Calculated properties

Ba<sub>5</sub>BiO<sub>10</sub>V<sub>2</sub> (space group Cm, no. 8) by PBE+U => average volume per atom 17 Å³ per atom
CGe<sub>2</sub>Si (space group Pmm2, no. 25), under uniaxial strain of +1% in the [010] direction by PBE => average volume per atom 16 Å³ per atom
Al<sub>2</sub>LaLuO<sub>6</sub> (space group Imm2, no. 44) by LDA => average volume per atom 10 Å³ per atom
AgIn (space group P-6m2), +1% biaxial strain in the (11-20) plane by MACE-MPA-0 (machine-learned potential) => average volume per atom 21 Å³ per atom
MgHgSeTe (space group Pmm2) by PBE => average volume per atom 32 Å³ per atom
ordered Hf<sub>0.25</sub>Ti<sub>0.75</sub>O<sub>2</sub> (space group C2/m, no. 12) by GFN1-xTB (tight binding) => average volume per atom 10 Å³ per atom
As<sub>2</sub>GaSn (space group R-3m, no. 166), at 7.5 GPa by PBE => average volume per atom 20 Å³ per atom
N<sub>3</sub>Nb<sub>2</sub>Zr (space group I4/mmm, no. 139) by PET-OMat-S (machine-learned potential) => average volume per atom 11 Å³ per atom
ordered W<sub>0.5</sub>Mo<sub>0.5</sub>Se<sub>2</sub> (space group P-6m2, no. 187), ε<sub>biax</sub> = +2% in the (0001) plane by PBE+D3(BJ) => average volume per atom 20 Å³ per atom
ordered Ge<sub>0.5</sub>Si<sub>0.5</sub>C (space group P-6m2, no. 187), at 2 GPa by optB88-vdW => average volume per atom 15 Å³ per atom
AsGa<sub>3</sub>P<sub>2</sub> (space group Imm2, no. 44), under uniaxial strain of +2.4% in the [001] direction by r2SCAN => average volume per atom 21 Å³ per atom
LiO<sub>3</sub>Ta (space group R-3c, no. 167), ε<sub>biax</sub> = +1.5% in the (0001) plane by PBEsol => average volume per atom 11 Å³ per atom [observed: unstrained LiO3Ta (R3c): volume 10.57 Å³/atom (293 K, diffraction)]
GeO<sub>6</sub>Ti<sub>2</sub> (space group C2, no. 5) by MACE-MPA-0+D3(BJ) (machine-learned potential) => average volume per atom 17 Å³ per atom
Sn3Si7 (space group R3m), +1.5% biaxial strain in the (0001) plane by PBEsol => average volume per atom 25 Å³ per atom
Co<sub>9</sub>Ni<sub>2</sub>Pt (space group P4/mmm, no. 123), ε<sub>biax</sub> = +3% in the (001) plane by EAM (force field) => average volume per atom 11 Å³ per atom
gamma-Li<sub>3</sub>O<sub>4</sub>V, under uniaxial strain of -3% in the [001] direction by r2SCAN => average volume per atom 11 Å³ per atom [observed: unstrained Li3O4V (Pmn21): volume 10.65 Å³/atom (diffraction)]
GaInO<sub>3</sub> (space group I4/mcm, no. 140), at 9 GPa by PBE => average volume per atom 11 Å³ per atom [observed: GaInO3 (P63/mmc) at ambient pressure: volume 11.42 Å³/atom (diffraction)]
NiPPd (space group P-62m, no. 189) by PBE => average volume per atom 13 Å³ per atom
ordered WS<sub>0.5</sub>Se<sub>1.5</sub> (space group P3m1, no. 156), under uniaxial strain of -1% in the [1-100] direction by GFN1-xTB (tight binding) => average volume per atom 18 Å³ per atom
As<sub>4</sub>BIn<sub>3</sub> (space group Pm, no. 6) by PET-OMat-S (machine-learned potential) => average volume per atom 25 Å³ per atom
GePb (space group F-43m, no. 216) by PBE => average volume per atom 33 Å³ per atom
EuGaRh<sub>2</sub> (space group P6<sub>3</sub>/mmc, no. 194) by PBE+U => average volume per atom 19 Å³ per atom
NbS<sub>2</sub> (space group P6<sub>3</sub>/mmc, no. 194), at 8 GPa by GFN1-xTB (tight binding) => average volume per atom 15 Å³ per atom
C<sub>3</sub>Si<sub>5</sub> (space group P-43m, no. 215) by PBEsol => average volume per atom 12 Å³ per atom
CuGaI<sub>4</sub> (space group P2/m, no. 10) by PET-OMAD-S+D3(BJ) (machine-learned potential) => average volume per atom 28 Å³ per atom [observed: CuGaI4 (I-4): volume 35.91 Å³/atom (diffraction)]
CoTi (space group R-3m, no. 166) by MACE-MPA-0 (machine-learned potential) => average volume per atom 13 Å³ per atom
Nb (space group Im-3m) by PET-MAD-S 1.6 (machine-learned potential) => average volume per atom 18 Å³ per atom [observed: volume 18.56 Å³/atom (diffraction)]
ordered WSe<sub>1.5</sub>Te<sub>0.5</sub> (space group Imm2, no. 44), ε<sub>biax</sub> = -0.5% in the (010) plane by PBE+D3(BJ) => average volume per atom 21 Å³ per atom
Ge<sub>2</sub>HfO<sub>16</sub>SiSn<sub>4</sub> (space group Fmmm, no. 69) by PBE => average volume per atom 11 Å³ per atom
Ag<sub>2</sub>MgSc (space group Fm-3m, no. 225), ε<sub>biax</sub> = -1.2% in the (110) plane by PBEsol => average volume per atom 18 Å³ per atom
C<sub>3</sub>Si<sub>2</sub>Ta (space group I-4m2, no. 119) by PET-OMat-S (machine-learned potential) => average volume per atom 12 Å³ per atom
ordered WGe<sub>0.5</sub>Si<sub>1.5</sub> (space group Imma, no. 74), at 3 GPa by PBE => average volume per atom 14 Å³ per atom